First-principles data

DFT (r2SCAN) run on antiperovskite PbCa3O, nonmagnetic calculation finished: volume = 22.6 Å³/atom; vs experimental value: PbCa3O (Pm-3m): volume 22.77 Å³/atom (diffraction)
r2SCAN+rVV10 run on WSi4ON6 (P-6m2) finished: volume = 10.4 Å³/atom
DFT (r2SCAN) run on Mn2Au3 (I4/mmm) finished: largest atomic moment = 4.20 μB, magnetisation = 0.00 T, size of the spin polarisation at Fermi level = 0.0 %, lead of parallel spins over the best other order = -90 meV per magnetic atom
hybrid DFT (HSE06) run on PdBrCl (P21) finished: theoretical band gap = 1.78 eV
DFT (r2SCAN) run on BaCa3B16O28 (Pm) finished: density = 3.66 g/cm³, energy above competing phases = 10 meV/atom, cohesive energy = 6.69 eV/atom
DFT (r2SCAN) run on MgTa3C4 (magnesium tantalum carbide) (R-3m) finished: net magnetic moment = 0.00 μB/atom
r2SCAN+rVV10 run on CsAg3TiS4 (cesium silver titanium sulfide) (P-43m) finished: density = 4.24 g/cm³, energy above competing phases = 56 meV/atom, cohesive energy = 3.89 eV/atom
r2SCANh run on BPS3 (R3) finished: formation energy = -0.31 eV/atom
r2SCAN+rVV10 run on NH4HCO2 (Pc) finished: density = 1.39 g/cm³, energy above competing phases = 56 meV/atom, cohesive energy = 4.07 eV/atom
DFT (PBE) run on K3Nb2W2O12 (potassium niobium tungsten oxide) (P-4m2) finished: formation energy = -2.35 eV/atom
hybrid DFT (HSE06) run on Bi2Ge2O7 (P-1) finished: theoretical band gap = 4.00 eV
DFT (r2SCAN) run on LaGaO3 (Imma) finished: volume = 11.8 Å³/atom; vs experimental value: LaGaO3 (Pnma): volume 11.74 Å³/atom (diffraction)
PBEsol against the same structure run on Tb3ScS6 (R3), compare: structure finished: energy in PBEsol above the lower structure in its try's report = 88 meV per atom
DFT (r2SCAN) run on CaCo3Ge2 (P6/mmm) finished: density = 6.92 g/cm³, cohesive energy = 4.17 eV/atom
PBEsol+U+V run on TiNiO2F2 (I41md), element: Ni finished: mean U by linear response = 7.88 eV, mean V to the ligands by linear response = 0.98 eV, d share of the valence-band top by PBEsol+U+V = 4 %
r2SCAN+U run on K2V7O11 (potassium vanadium oxide) (C2) finished: largest atomic moment = 1.87 μB, magnetisation = 0.00 T, lead of parallel spins over the best other order = -65 meV per magnetic atom
DFT (r2SCAN) run on Zr5C4O (C2/m) finished: formation energy = -1.43 eV/atom
DFT (r2SCAN) run on BeB2S4 (P42/m) finished: density = 1.57 g/cm³, energy above competing phases = 137 meV/atom, cohesive energy = 4.56 eV/atom
DFT (r2SCAN) run on MnP4 (Cc) finished: volume = 14.5 Å³/atom; vs experimental value: MnP4 (P-1): volume 14.61 Å³/atom (diffraction)
DFT (r2SCAN) run on NaIrB (sodium iridium boride) (P63/mmc) finished: bulk modulus = 93 GPa
DFT (r2SCAN) run on Ni2CdB2 (nickel cadmium boride) (Cmmm) finished: bulk modulus = 168 GPa
r2SCAN+U run on Fe3O4 (P41) finished: density = 5.11 g/cm³; vs experimental value: Fe3O4 (magnetite, Fd-3m): density 5.17 g/cm³ (specific gravity)
HSEsol run on KSr3SiCl3 (Pm-3m) finished: formation energy = -1.70 eV/atom
hybrid DFT (HSE06) run on stannite InZn2CuS4 finished: theoretical least direct gap = 2.09 eV
DFT (r2SCAN) run on MnPtC3N3 (P-1) finished: theoretical least direct gap = 0.48 eV
DFT (PBEsol) run on hollandite Ir4KO8 (I4/m) finished: volume = 12.3 Å³/atom; vs experimental value: volume 12.23 Å³/atom (110 K, diffraction)
DFT (PBE) run on ErIr2Si2 (erbium iridium silicide) (P4/nmm) (remark: 4f levels left out) finished: theoretical band gap = 0.00 eV
DFT (r2SCAN) run on Rb5AgSe3 (rubidium silver selenide) (Cmc21) finished: formation energy = -1.09 eV/atom
hybrid DFT (HSE06) run on Li2BeO2 (lithium beryllium oxide) (I-42d) finished: theoretical band gap = 7.48 eV
hybrid DFT (HSE06) run on MgBiO2Br (P4mm) finished: theoretical least direct gap = 4.36 eV
r2SCAN+U run on CrF2 (chromium fluoride) (C2/m) finished: largest atomic moment = 2.90 μB, magnetisation = 0.00 T, lead of parallel spins over the best other order = -89.7 meV per magnetic atom; vs experimental value: CrF2 (distorted rutile, P21/c): ordered moment 3.96 μB (for Cr)
r2SCAN+rVV10 run on CaTiN2 (calcium titanium nitride) (Pmmn) finished: shear modulus = 63 GPa, Young's modulus = 164 GPa